H2O (I41/amd): calculated and measured properties

Density
- calculated, r2SCAN+rVV10: 1.64 g/cm³
- calculated, r2SCAN+D3(BJ): 1.687 g/cm³
- measured: 1.49 g/cm³ (ice VIII, 110 K, data reduced to 1 atm)

Volume
- calculated, r2SCAN+rVV10: 6.09 Å³/atom
- calculated, r2SCAN+D3(BJ): 5.91 Å³/atom
- calculated, rev-vdW-DF2: 6.129 Å³/atom
- calculated, SevenNet-l3i5+D3(BJ) (machine-learned potential): 6.15 Å³/atom
- measured: 6.20 Å³/atom (diffraction)

Lattice constant c
- calculated, r2SCAN+D3(BJ): 6.666 Å
- measured: 6.803 Å (diffraction)
- measured: 6.99 Å (ice VIII, 110 K, metastable at atmospheric pressure)

Lattice constant a
- calculated, r2SCAN+D3(BJ): 4.613 Å
- measured: 4.8 Å (ice VIII, 110 K)
- measured: 4.678 Å (diffraction)